Computed values

Crystal & Symmetry & Case & Method & Volume [Å³ per atom] & measured \\
\hline
elemental silicon clathrate VIII & - & P = 1.5 GPa & GGA-PBE & 22.0 & Si (Fd-3m) at ambient pressure: volume 20.02 Å³/atom (298 K, diffraction) \\
Fe1 S1 Te1 Zr6 & P$\bar{6}$ & - & PET-OMat-S (machine-learned potential) & 19.8 & - \\